Computed values

| crystal | symmetry | system | functional | remark | result | lab value |
|---|---|---|---|---|---|---|
| BaTiSi3O9 | P-6c2 | - | LAK | - | bulk modulus 123 GPa | bulk modulus 117.9 GPa (benitoite, low-pressure hexagonal, single crystal, single-crystal X-ray diffraction compression) |
| marcasite-type RuP2 | Pnnm | - | SCAN | - | energy of formation -0.7 eV per atom | - |
| osmium dioxide (OsO$_2$) | P4$_2$/mnm, tetragonal | - | r2SCAN0 | - | calculated least direct gap 1.90 eV | - |
| ω-tungsten diboride | - | - | r2SCAN+rVV10 | - | lattice constant a 3.005 Å; lattice constant c 13.956 Å | a = 2.983, c = 13.879 Å (hexagonal) |
| olivine magnesium orthosilicate | - | - | HSE06+D3 | - | elastic constant C33 350 GPa; elastic constant C44 87.7 GPa; elastic constant C66 74.6 GPa | - |
| 1:2 ordered perovskite barium magnesium tantalate | - | - | r2SCAN0 | of the electrons alone, at long wavelengths | refractive index 1.97; birefringence 0.0195 | - |
| Ga$_3$Sc$_5$ | P6$_3$/mcm, hexagonal | - | PBEsol | - | energy of formation -0.5 eV per atom | formation enthalpy -475.2 kJ/mol, or -0.6156 eV/atom (powder, 298 K, direct synthesis calorimetry) |
| rock salt samarium monosulfide | - | 4f electrons in the valence | r²SCAN | - | net moment 3.0 μB per atom | - |